Computed values

formula; space group; system; theory; remark; result; measured
trigonal ZrIn2Cl6; P-3m1, no. 164; constrained to the In2TiCl6 lattice; DD-RSH-CAM; -; computed minimum direct energy gap 4.276 eV; -
tetragonal ScNa2H5; P4/mmm, no. 123; -; HSE; -; "computed minimum direct energy gap 2.701 eV; hole effective mass (harmonic mean over directions) 0.877 m₀"; -
orthorhombic La2BaO4; Cmcm, no. 63; uniaxially strained by +0.75% along [100]; vdW-DF-C09; -; computed minimum direct energy gap 2.603 eV; -
rhombohedral HfAlScMgO6; R3, no. 146; constrained to the MgAlGaHfO6 lattice; DD-r²SCANH; -; computed minimum direct energy gap 7.599 eV; -
rhombohedral magnesium nitride; R-3c, no. 167; -; HSE; -; computed minimum direct energy gap 2.354 eV; Mg3N2 (Ia-3): band gap = 2.8 eV
NaPbHfNbO6; F-43m; -; GW (G0W0@PBE); -; computed minimum direct energy gap 3.576 eV; -
Sb2Se3S; Cm; -; HSE06+D3; -; computed minimum direct energy gap 1.601 eV; -
orthorhombic TaSrNO2; Ima2, no. 46; -4.5% biaxial strain parallel to (001), zero out-of-plane strain; GGA-PBEsol; -; computed minimum direct energy gap 1.116 eV; unstrained TaSrNO2 (alloy, I4/mcm): band gap = 2.11 eV
monoclinic C2H10BN; P21/c, no. 14; under 1.5 GPa pressure; B1WC; -; computed minimum direct energy gap 7.919 eV; -
monoclinic Al2Ga2NSb3; C2, no. 5; -; HSEsol; -; computed minimum direct energy gap 0.565 eV; -
monoclinic ordered K1.5Na0.5AuAs; Pm, no. 6; -; B3LYP; -; computed minimum direct energy gap 1.920 eV; -
monoclinic C2H6Se6; P21/c, no. 14; uniaxially strained by -1.5% along [010]; rev-vdW-DF2; -; computed minimum direct energy gap 0.721 eV; -
Ga4TeSe3; Cm; +2.4% uniaxial strain along [010]; HSE06+D3(BJ); -; computed minimum direct energy gap 1.352 eV; -
orthorhombic ZnCaSrP2; Cmc21, no. 36; (001)-plane biaxial strain: -3%; PBEsol0; -; computed minimum direct energy gap 2.369 eV; -
Ga2Te2S3; C2/m; -; r²SCANh; -; computed minimum direct energy gap 1.294 eV; -
Ir2I5Br; Cm; -; r²SCAN+rVV10; -; computed minimum direct energy gap 1.582 eV; -
monoclinic SnCaK2Se4; P2/m, no. 10; -; HSEsol; -; computed minimum direct energy gap 0.704 eV; -
K2BaSnI6; R3; at 4 GPa; r²SCAN; -; computed minimum direct energy gap 3.006 eV; -
Cu2CdSiS4; Pmn21; +1.5% biaxial strain in the (010) plane; HSE; -; "computed minimum direct energy gap 2.252 eV; E_strain 3.459 meV atom⁻¹; mean biaxial stress (tension positive) 1.937 GPa"; unstrained Cu2CdSiS4 (orthorhombic, Pmn21): band gap = 2.45 eV
rhombohedral ordered Sn0.4Ge0.6S0.2Se0.8; R3m, no. 160; -; HSE; -; computed minimum direct energy gap 0.511 eV; -
Rb2SbSeCl5; I4mm; -; WC; -; computed minimum direct energy gap 0.223 eV; -
C5H8F4N2O; C2/c; -; LDA; -; computed minimum direct energy gap 3.993 eV; -
rhombohedral InCdSbSe; R3m, no. 160; -; HSE; -; computed minimum direct energy gap 0.465 eV; -
rhombohedral ordered GeS0.25Te0.75; R3m, no. 160; (0001)-plane biaxial strain: +0.5%; HSE; -; computed minimum direct energy gap 0.415 eV; -
rhombohedral CdH12TeO9; R3, no. 146; under 3 GPa pressure; DSH; -; computed minimum direct energy gap 7.841 eV; -
LiLa2NbO6; R3; -; HSE; -; computed minimum direct energy gap 5.384 eV; -
orthorhombic AuAgMg2Se4; Cmmm, no. 65; -; GGA-PBEsol; doubtful: the gap is so narrow that the bands may be crossed or inverted; computed minimum direct energy gap 0.540 eV; -
2H-tungsten ditelluride; -; -; vdW-DF-C09; -; computed minimum direct energy gap 1.029 eV; -
tetragonal zinc orthotitanate; P4322, no. 95; -; DSH; -; computed minimum direct energy gap 5.367 eV; Zn2TiO4 (cubic inverse spinel, Fd-3m): optical gap = 3.44 eV (direct Tauc plot, phase assigned within multiphase powder, diffuse reflectance Tauc plot)
CClN; Imm2; -; r²SCAN+D3(BJ); -; computed minimum direct energy gap 5.999 eV; -
cubic ReSTe; F-43m, no. 216; -; HSE; -; computed minimum direct energy gap 1.158 eV; -
monoclinic LiSeAsS; Cm, no. 8; (100)-plane biaxial strain: +0.5%; r²SCAN; -; computed minimum direct energy gap 0.803 eV; -